tetragonal SrC2 (+2.4% biaxial strain in the (110) plane) was studied in SevenNet-l3i5 (machine-learned potential), where its mean atomic volume equals 20.0 Å^3/atom. As measured, unstrained SrC2 (I4/mmm) has a volume of 19.09 Å³/atom (diffraction).
Within mBEEF, monteponite (CdO) is found to have a mean atomic volume of 13.4 Å^3/atom. When it is measured, the volume is 12.95 Å³/atom (diffraction).
Within PET-OMat-S (machine-learned potential), LaAgTe (P4/nmm) is found to have a mean atomic volume of 29.6 Å^3/atom.
Within PBEsol, rock-salt CaSe (Fm-3m) (+0.5% uniaxial strain along [111]) is found to have a mean atomic volume of 25.3 Å^3/atom.
orthorhombic NbV2MoB4 (niobium vanadium molybdenum boride) (No. 38) was studied in r2SCAN, where its mean atomic volume equals 9.9 Å^3/atom.
tetragonal Ni4PtAl5 intermetallic (No. 123) was studied in MACE-MPA-0 (machine-learned potential), where its mean atomic volume equals 12.5 Å^3/atom.
trigonal Pt5S3Se5Te2 (No. 156) was studied in HSE06+D3(BJ) (remark: doubtful: it relaxed to a cell whose proportions differ from the given one's by over 8%), where its mean atomic volume equals 19.1 Å^3/atom.
LaPtSb (P63mc) was studied in r2SCAN, where its mean atomic volume equals 25.5 Å^3/atom.